HfO2 (space group Pca21, no. 29), O_i[0], 24-atom supercell by optB88-vdW -> computed width of the largest electronic gap close to EF 3.557 eV, computed ε(lowest unoccupied) − ε(highest occupied) 3.557 eV; vs measured: undoped HfO2 (P21/c): band gap = 5.9 eV
NaOH (space group Pbcm), neutral H vacancy, 24-atom cell by r2SCAN meta-GGA -> computed width of the largest electronic gap close to EF 2.685 eV, computed ε(lowest unoccupied) − ε(highest occupied) 1.189 eV
MgCdSn2O6 (space group R3, no. 146) by r2SCAN meta-GGA -> computed width of the largest electronic gap close to EF 2.445 eV, computed ε(lowest unoccupied) − ε(highest occupied) 2.445 eV
Al4N3P (space group Pm, no. 6), +1.5% biaxial strain in the (001) plane, indexed on the ordered cell by r2SCAN+rVV10 -> computed width of the largest electronic gap close to EF 0.984 eV, computed ε(lowest unoccupied) − ε(highest occupied) 0.984 eV
Cd2Zn2SeTe3 (space group Pmm2, no. 25), Te_Se[0], 32-atom supercell by DFT (PBE) -> computed width of the largest electronic gap close to EF 0.662 eV, computed ε(lowest unoccupied) − ε(highest occupied) 0.662 eV
Ga3Al4P2As5 (space group Cm, no. 8), Sn_Al (site 1 of 4), with 12.5% tin by DFT-LDA -> computed width of the largest electronic gap close to EF 1.022 eV, computed ε(lowest unoccupied) − ε(highest occupied) 0.000 eV
LiHS (space group Pmc21, no. 26) by HSE06@PBE -> computed width of the largest electronic gap close to EF 4.621 eV, computed ε(lowest unoccupied) − ε(highest occupied) 4.621 eV
Zr3S2Se4 (space group P-3m1) by optB86b-vdW -> computed width of the largest electronic gap close to EF 0.317 eV, computed ε(lowest unoccupied) − ε(highest occupied) 0.317 eV
Pb2TiSnO6 (space group Amm2, no. 38) by HSE06 hybrid DFT -> computed width of the largest electronic gap close to EF 3.405 eV, computed ε(lowest unoccupied) − ε(highest occupied) 3.405 eV
PbSb2O6-type SrSb2O6 (space group P-31m, no. 162), O_i[0], 27-atom supercell by GLLB-SC -> computed width of the largest electronic gap close to EF 4.433 eV, computed ε(lowest unoccupied) − ε(highest occupied) 4.433 eV; vs measured: undoped SrSb2O6 (P-31m): band gap = 5.0 eV (powder, optical)
MgZnO2 (space group P3m1), neutral O vacancy (next to 1 Mg and 3 Zn), 32-atom cell by HSE06@PBE -> computed width of the largest electronic gap close to EF 2.369 eV, computed ε(lowest unoccupied) − ε(highest occupied) 2.369 eV; vs measured: MgZnO2 (alloy, P63mc): band gap = 4.5 eV (film)
LiPF6 (space group R-3), Nb substituting for P, 1 in 4 by mBJ -> computed width of the largest electronic gap close to EF 5.848 eV, computed ε(lowest unoccupied) − ε(highest occupied) 5.848 eV